{"compound": "Ti₄AlGeC₂", "space_group": "P6̄m2, hexagonal", "system": "silicon replacing germanium, 1 in every 4 substituted", "method": "DFT (LDA)", "density of electronic states g(E) within roughly 0.4 eV on either side of the Fermi level [states/eV per atom]": 0.387}
{"compound": "(001) Fe₂Ni₃ surface", "space_group": "Immm, orthorhombic", "system": "6.3 Å thick film", "method": "DFT (LDA)", "total magnetic moment per atom [μB per atom]": 1.52}
{"compound": "(112̄0) VMoN₂ surface", "space_group": "P6̄m2, hexagonal", "system": "5.6 Å thick film", "method": "DFT (r2SCAN)", "E_vac − EF [eV]": 3.88}
{"compound": "(100) Ge₃Si₂C surface", "space_group": "Imm2, orthorhombic", "system": "9.1 Å thick film", "method": "PW91", "remark": "doubtful: it includes the strain energy of another functional's geometry", "surface energy γ [J/m^2]": 1.09}
{"compound": "In6Se3Te2S", "space_group": "Cm", "system": "sheet, 2 layers", "method": "PBE+D3(BJ)", "remark": "doubtful", "ionization potential (IP) [eV]": 5.27}
{"compound": "ordered W₀.₅Mo₀.₅Te₂", "space_group": "Cm, monoclinic", "system": "isolated sheet, 1 ML", "method": "DFT (LDA)", "electron affinity (EA) [eV]": 3.87}
{"compound": "(010) Ge₂BiSbTe₅ surface", "space_group": "Cm, monoclinic", "system": "6.1 Å thick film", "method": "LAK", "remark": "doubtful", "theoretical band gap [eV]": 0.64}
{"compound": "ordered Al₀.₂₅Ga₀.₇₅Sb", "space_group": "P4̄3m, cubic", "system": "tin replacing gallium, 1 in every 12 substituted", "method": "MACE-MPA-0 (machine-learned potential)", "substitutional energy [eV]": 0.50}
{"compound": "YSc4N5", "space_group": "Immm", "system": "neutral N vacancy (site 1 of 3), 30-atom cell, from the pure elements", "method": "PET-MAD-S 1.6+D3(BJ) (machine-learned potential)", "defect formation energy [eV]": 4.54}
{"compound": "Na3Li3Bi2", "space_group": "P-6m2", "system": "Sb substituting for Bi (next to 2 Li and 9 Na), 1 in 6", "method": "DFT (LDA)", "remark": "doubtful: it includes the strain energy of another functional's geometry", "substitutional energy [eV]": -0.30}
{"compound": "SrCuSb", "space_group": "P6₃/mmc, hexagonal", "method": "DFT-PBEsol", "volume per atom [Å³ per atom]": 25.0}
{"compound": "YSc₂N₃", "space_group": "P3̄m1, trigonal", "system": "carbon replacing nitrogen (site 3 of 3), C doping level: 16.7%", "method": "DFT-PBE", "theoretical gap between the highest occupied and lowest unoccupied levels [eV]": 0.000}
{"compound": "NiS", "system": "(001) film, about 14 Å thick, with Te for the outermost S", "method": "DFT (LDA)", "E_vac − EF [eV]": 4.15}
{"compound": "(001) MoSBr surface", "space_group": "F4̄3m, cubic", "system": "10.1 Å thick film", "method": "DFT-PBE", "average nearest-neighbor distance [angstrom]": 2.474, "vertical distance between the film's topmost and bottommost nuclei [angstrom]": 7.885, "shortest interatomic distance d_min [angstrom]": 2.311}
{"compound": "BeO", "space_group": "P42/mnm", "system": "(001) surface, 6.7 Å film", "method": "DFT-PBEsol", "ionization potential (IP) [eV]": 6.93}
{"compound": "(100) MnP-type VS surface", "system": "8.8 Å thick film", "method": "DFT-PBE", "density of electronic states g(E) within roughly 0.2 eV on either side of the Fermi level [states/eV per atom]": 0.824}
{"compound": "Ga₂CO", "space_group": "R3m, rhombohedral", "system": "fluorine replacing oxygen, 1 in every 7 substituted", "method": "r2SCAN+rVV10", "substitutional energy [eV]": 0.93}
{"compound": "TiSiC2", "space_group": "P3m1", "method": "DFT-PBEsol", "remark": "doubtful", "CBM effective mass [m_e]": 0.25}
{"compound": "GaBAsSb", "space_group": "R3m", "system": "(11-20) surface, 7.7 Å film", "method": "WC", "electron affinity (EA) [eV]": 4.32}
{"compound": "wurtzite AlAs", "space_group": "P63mc", "method": "PBE+D3(BJ)-ATM", "volume per atom [Å³ per atom]": 22.8, "measured": "AlAs (F-43m): volume 22.67 Å³/atom (diffraction)"}
{"compound": "Ti2TaNbB8", "space_group": "Pmmm", "system": "neutral B vacancy (site 1 of 2), 24-atom cell", "method": "DFT-PBEsol", "density of electronic states g(E) within roughly 0.4 eV on either side of the Fermi level [states/eV per atom]": 0.175}
{"compound": "HgGeBr3Cl3", "system": "sheet", "method": "DFT (LDA)", "remark": "doubtful", "electron affinity (EA) [eV]": 5.36}
{"compound": "Th3Si2", "space_group": "P4/mbm", "system": "(101) surface, 5.4 Å film", "method": "r2SCAN+SOC", "E_vac − EF [eV]": 3.14}
{"compound": "Pd₆SiGe₂", "space_group": "P6̄, hexagonal", "method": "PET-OMAD-S (machine-learned potential)", "formation energy from the elements [eV atom⁻¹]": -0.64}